When AgCuS (Cmcm) (-1% biaxial strain in the (001) plane) is calculated with PBEsol+D3 (remark: doubtful: it relaxed to a cell whose proportions differ from the given one's by over 8%; without LO-TO splitting), the highest-frequency Γ mode without LO–TO splitting is 356 1/cm.
When ordered In0.5Al0.5P0.25Sb0.75 (P-4m2, tetragonal) is calculated with r2SCANh, the calculated electronic band gap is 1.27 eV.
We ran DFT (PBEsol) on a two-dimensional crystal of tin molybdenum sulfide (SnMoS4) (biaxially strained in plane by +1.6%) and found that its valence band maximum below the vacuum level is 5.96 eV.
Experiment gives CaPb3 (Pm-3m) a = 4.9 Å (cP4). When CaPb3 (Pm-3m) is calculated with r2SCAN meta-GGA, the unit-cell edge length a is 4.921 Å, the density ρ is 9.220 g/cm3 and the average nearest-neighbor distance ⟨dNN⟩ is 3.480 Å.
When ZrCu3S4 (P-43m) is calculated with rev-vdW-DF2, the DOS within ~0.2 eV of EF is 1.039 states/eV per atom.
When the Y-Pd-Mn compound YPdMn (Pmma, orthorhombic) is calculated with DFT (PBEsol) (remark: not the ground state; doubtful), the Debye temperature from elastic wave velocities is 283.4 K.
We ran DFT (PBEsol) on Rh6 Sb1 Ta1 (P4/mmm, tetragonal) (-1.2% [110] uniaxial strain) and found that its DOS within ~0.2 eV of EF is 0.602 states/eV per atom, its strain energy is 2.580 meV atom⁻¹ and its uniaxial tensile stress (negative in compression) is -4.855 GPa.
We ran r2SCAN+D3(BJ) on Ge1 Pd1 Se4 (P2/m, monoclinic) ((100) plane strained biaxially by +2%) and found that its volume per atom is 22.7 A^3/atom.
We ran SevenNet-0+D3(BJ) (machine-learned potential) on LaTaO4 (lanthanum tantalate) (Cmc2_1, orthorhombic) (-3% [100] uniaxial strain) and found that its strain energy is 11.08 meV atom⁻¹ and its uniaxial tensile stress (negative in compression) is -8.370 GPa.
When platinum sulfide (Pt4S) (P-42_1c, tetragonal) is calculated with DFT-LDA (remark: doubtful: the average over energy may be far from the value at the Fermi level itself, and can even change the other way), the DOS within ~0.2 eV of EF is 0.526 states/eV per atom.
We ran DFT (PBEsol) on the Co-Mo-Al compound Co3Mo2Al (P4/mmm, tetragonal) and found that its elastic stiffness c33 is 379.7 GPa, its elastic stiffness c44 is 178.0 GPa, its Poisson's ratio (Voigt–Reuss–Hill average) is 0.268, its polycrystalline longitudinal elastic wave velocity vl is 6.935 km/s, its aggregate shear-wave velocity VS is 3.902 km/s and its Debye temperature from elastic wave velocities is 563.7 K.
When BaGaO3 (Pm-3m) is calculated with TPSS, the volume per atom is 12.9 A^3/atom.
We ran PET-MAD-S 1.6+D3(BJ) (machine-learned potential) on Rn (Im-3m, cubic) and found that its volume per atom is 69.4 A^3/atom.
Experimentally, unstrained CdS (P63mc) has a band gap of 2.42 eV. We ran sX-LDA on CdS (cadmium sulfide) (R3m, rhombohedral) (+3% [1-100] uniaxial strain) and found that its calculated electronic band gap is 1.66 eV.
When Ge1 Li2 Se4 Sr1 (I-42m, tetragonal) (at 1 GPa) is calculated with r2SCAN meta-GGA, the conduction-band effective mass is 0.38 m_e.
When the Zr-Pt-Pd compound Zr2Pt3Pd3 (Pmmm, orthorhombic) is calculated with LAK, the DOS within ~0.2 eV of EF is 0.217 states/eV per atom.